DFT results

rhombohedral perovskite lanthanum aluminate, -1% equibiaxial strain in (10-10) by DFT (PBEsol) → calculated energy gap 3.63 eV [experiment: unstrained LaAlO3 (R-3c): band gap = 5.6 eV (single crystal, optical measurement)]
RhCaO in P42/mmc by DFT (PBEsol) (remark: without LO-TO splitting) → highest phonon wavenumber at q = 0 (without LO–TO splitting) 779 cm-1
PtZnPb2O6 in R3 by DFT (PBEsol) → ΔHf -0.98 eV per atom
RePd6Au2 in C2/m, +1% biaxial strain in the (010) plane, other dimensions held by AM05 → calculated energy gap 0.00 eV
PtNi2Ti in P4/mmm by DFT (r2SCAN) → a-axis length 3.710 angstrom, length of lattice vector c 3.694 angstrom, density 11.77 g/cm³, mean NN distance 2.618 angstrom, shortest Ti–X distance (X in the first shell) 2.618 angstrom, longest Ti bond length in the first coordination shell 2.624 angstrom
gamma-H4NI by rev-vdW-DF2 → a-axis length 6.078 angstrom, density 2.995 g/cm³, mean NN distance 1.304 angstrom [experiment: a = 4.315 Å (tetragonal CsCl type, below -42 C); H4NI (cubic, Fm-3m): density = 2.514 g/cm³ (298 K, relative density)]
PtMn2Ti in P4/mmm, parallel spin alignment by DFT (LDA) → net magnetization 0.88 μB/atom
C6H18B3Cl6N3Pb3 in R3c by SevenNet-0+D3(BJ) (machine-learned potential) → atomic volume 13.5 Å3/atom
In3BP2Sb2 in Pm by DFT (PBEsol) → ΔHf 0.08 eV per atom
MgGeS3 in Pnma by MACE-MPA-0 (machine-learned potential) → lowest optical-branch frequency at the BZ center (negative for an imaginary mode) -79.10 cm-1
Al2TiO5 in Pnnm, +2% biaxial strain in the (010) plane by DFT (PBEsol) → electron effective mass 2.12 m0
GaAu2Ge2 in Cmc21 by SevenNet-l3i5 (machine-learned potential) → compression modulus 64 GPa
Cd4ZnSTe4 in R3m by PET-OMAD-S (machine-learned potential) → atomic volume 31.0 Å3/atom
Cu4MgCaSr2As4 in C2/m by DFT (r2SCAN) → atomic volume 20.2 Å3/atom
HfIr5Sn4 in P4/mmm by hybrid DFT (HSE06) → calculated energy gap 0.00 eV
In7P2As3Sb2 in Cm by DFT (PBEsol) → ΔHf -0.14 eV per atom
BiSc2NaO6 in R3 by WC (remark: doubtful) → mh* (harmonic average over directions) 4.647 m0
ZrBaAs2 in P63/mmc by DFT (r2SCAN) → a-axis length 4.088 angstrom, length of lattice vector c 14.81 angstrom, density 5.861 g/cm³, mean NN distance 2.900 angstrom, shortest As–X distance (X in the first shell) 2.787 angstrom, longest As bond length in the first coordination shell 2.787 angstrom
Zr6Ga2SO in Fm-3m by DFT (r2SCAN) → average DOS within approximately ±0.2 eV of the Fermi level 0.632 states/eV per atom
Co4Ni3Ir in P2/m by SCAN+rVV10 → average DOS within approximately ±0.2 eV of the Fermi level 0.802 states/eV per atom, electron spin polarization in an energy window around EF -51.81 %, max. atomic spin moment ms 2.001 μB
B2Se3 in P3121 by PBE0@PBE → calculated energy gap 3.23 eV
LiNaFr2Se2 in P-4m2 by hybrid DFT (HSE06) → calculated energy gap 2.68 eV
AlCu3Ni3Rh in R3m by DFT (r2SCAN) → average DOS within approximately ±0.2 eV of the Fermi level 0.741 states/eV per atom
Pd2Rh2SbAs in P4mm by DFT (r2SCAN) → atomic volume 16.6 Å3/atom
V4CrRb2O13 in C2 by DFT (r2SCAN) → max. atomic spin moment ms 1.860 μB
C6H6N4O2 in P-1 by HSE06+D3 → calculated energy gap 3.95 eV
Ga6NiLi in P4/mmm by optPBE-vdW → calculated energy gap 0.00 eV
Sr2GeO2Se2 in C2/m by MACE-MPA-0 (machine-learned potential) (remark: without LO-TO splitting) → highest phonon wavenumber at q = 0 (without LO–TO splitting) 628 cm-1
Ni2Ir3La in P6/mmm by MACE-MPA-0 (machine-learned potential) → atomic volume 16.7 Å3/atom
Ru2SiGe in P21, on the lattice of Fe2SiGe by HSEsol → calculated energy gap 0.59 eV [experiment: unstrained RuSi0.5Ge0.5 (alloy, P213): band gap = 0.2 eV (electrical transport)]
AgAu6Fe2 in C2/m by EAM (force field) (remark: without LO-TO splitting) → highest phonon wavenumber at q = 0 (without LO–TO splitting) 184 cm-1
Hg5STe4 in Imm2, +2% biaxial strain in the (010) plane by Stillinger-Weber (force field) → energy difference ΔE with respect to the unstrained lattice 4.777 meV atom⁻¹, average of the two in-plane principal stresses (tension taken as positive) 1.209 GPa